Calculated properties

PBEsol run on ZnHgMgS3 (space group P3m1, no. 156), using the CdHgZnS3 cell parameters finished: average nearest-neighbor distance ⟨d_NN⟩ = 2.430 Å, average distance from the Mg site to its 4 nearest neighbors = 2.463 Å
AM05 run on Pt4GeSi (space group P-6m2, no. 187) finished: theoretical bandgap = 0.00 eV
PBEsol run on Al3GaAsSb3 (space group Cm, no. 8), +1% biaxial strain parallel to (100) finished: length of lattice vector a = 14.08 Å, b-axis length = 4.316 Å, c-axis length = 7.466 Å, mass density = 4.397 g cm⁻³, average nearest-neighbor distance ⟨d_NN⟩ = 2.578 Å, shortest Al nearest-neighbour distance = 2.475 Å
PBEsol run on VTaHfC3 (space group P3m1), on the lattice of VTaNbC3 finished: density of electronic states g(E) within roughly 0.2 eV on either side of the Fermi level = 0.276 states/eV per atom, polarization-averaged intraband plasma energy = 4.008 eV, free-carrier plasma energy in the ab plane = 4.119 eV, Drude ħω_p (c-axis component) = 3.778 eV, directionally averaged resistivity–mean free path product = 15.56 10⁻¹⁶ Ω m², ab-plane ρ × λ = 14.60 10⁻¹⁶ Ω m²
PBEsol run on Ga2InBiO6 (space group P-3m1, no. 164) finished: theoretical bandgap = 0.83 eV
GLLB-SC run on SiGe2N4 (space group P21/m, no. 11) finished: theoretical lowest direct band-gap energy E_dir = 4.754 eV
MACE-MPA-0 (machine-learned potential) run on LiAgSn (space group P63/mmc) finished: mean atomic volume = 20.0 Å^3/atom
PET-MAD-S 1.6 (machine-learned potential) run on AgCu2Sb (space group F-43m), at 2 GPa (remark: without LO-TO splitting) finished: ω_max(Γ) = 133 1/cm
MACE-MPA-0 (machine-learned potential) run on TiLi4S4 (space group I-42m, no. 121) finished: ΔE_f = -1.33 eV atom⁻¹
PBE run on Cr3HfN4 (space group Pm-3m, no. 221) (remark: not the ground state) finished: theoretical bandgap = 0.00 eV
rev-vdW-DF2 run on CoCdO2 (space group P4/mmm, no. 123) finished: net spin moment = 0.42 Bohr magnetons per atom
PW91 run on SnVSe4, 2D form, isotropic in-plane strain of +1.5% finished: density of electronic states g(E) within roughly 0.2 eV on either side of the Fermi level = 0.544 states/eV per atom, spin polarization around the Fermi energy = 64.87 %, highest spin moment of any atom = 1.255 Bohr magnetons, strain energy per atom = 4.288 meV per atom, average in-plane stress (tensile positive) = 1.045 N/m
PBEsol run on Pd3Bi2S2 (space group R-3m) finished: mean atomic volume = 20.2 Å^3/atom
PBE run on BiLiGe2O6 (space group P4/mmm, no. 123), pressurized to 3 GPa finished: volume change = -1.659 %
vdW-DF-C09 run on cubic perovskite thallium cadmium trichloride finished: theoretical lowest direct band-gap energy E_dir = 2.611 eV
PBEsol run on hcp Zn (space group P63/mmc) finished: density of electronic states g(E) within roughly 0.2 eV on either side of the Fermi level = 0.187 states/eV per atom
MACE-MPA-0 (machine-learned potential) run on B2 PdSc finished: polycrystalline P-wave velocity = 4.564 km/s, isotropic aggregate V_S = 2.195 km/s, Debye temperature from elastic constants = 279.4 K; vs experiment: Debye temperature 310 K (CsCl type, calorimetric, extrapolated to 0 K)
PBEsol run on cubic Laves phase PbAu2, +2.4% biaxial strain parallel to (110) finished: mean atomic volume = 21.4 Å^3/atom; vs experiment: unstrained PbAu2 (Fd-3m): volume 20.75 Å³/atom (diffraction)
PBE+D4 run on In2SbAs (space group Cm, no. 8), ordered Cm structure finished: ΔE_f = -0.11 eV atom⁻¹
PBEsol run on Sn2TiHfO8 (space group P3m1, no. 156), +1.5% axial strain in the [0001] direction finished: mean atomic volume = 28.4 Å^3/atom
rSCAN run on wurtzite SiGe (space group P63mc, no. 186) finished: mean atomic volume = 21.4 Å^3/atom
PBE run on AlCu2Ti (space group P4mm, no. 99) finished: density of electronic states g(E) within roughly 0.2 eV on either side of the Fermi level = 0.646 states/eV per atom, mean Fermi velocity ⟨v_F⟩ = 3.612 10⁵ m/s
LDA run on Cr2CuAgSe4 (space group Cm, no. 8) finished: mean atomic volume = 18.8 Å^3/atom
HSE06@PBE run on Bi2PbTe4, 2D form finished: ionization energy = 5.47 eV
LDA run on ilmenite-type lithium metatantalate finished: lowest zone-centre optic mode frequency (negative when imaginary) = 120.8 1/cm
PET-OMAD-S (machine-learned potential) run on cubic Laves phase Al2Sc, pressurized to 2.5 GPa finished: mean atomic volume = 17.2 Å^3/atom
PBEsol run on WZrSe2Te2 (space group P2/m, no. 10) finished: mean atomic volume = 23.8 Å^3/atom
rVV10 run on GeBi2S2Te2 (space group R3m, no. 160) finished: mass density = 6.554 g cm⁻³, average nearest-neighbor distance ⟨d_NN⟩ = 2.901 Å, length of lattice vector a = 4.220 Å, c-axis length = 39.91 Å, average distance from the Bi site to its 6 nearest neighbors = 3.122 Å
PBEsol run on AlTh2H4 (space group I4/mcm, no. 140) finished: C33 = 212.1 GPa, C44 = 66.85 GPa, Hill-averaged Poisson ratio = 0.241, polycrystalline P-wave velocity = 4.637 km/s, isotropic aggregate V_S = 2.708 km/s, Debye temperature from elastic constants = 379.0 K
LDA run on Al2Ni4MoNb (space group P4/mmm, no. 123) finished: density of electronic states g(E) within roughly 0.2 eV on either side of the Fermi level = 0.604 states/eV per atom
PBE0@PBE run on Zn3CdS3Se (space group P3m1, no. 156), +3% biaxial strain parallel to (0001) finished: theoretical bandgap = 3.17 eV
LDA run on chalcopyrite CGSe (space group I-42d, no. 122), -0.8% biaxial strain parallel to (001) finished: strain energy per atom = 0.786 meV per atom, mean in-plane stress (negative in compression) = -0.750 GPa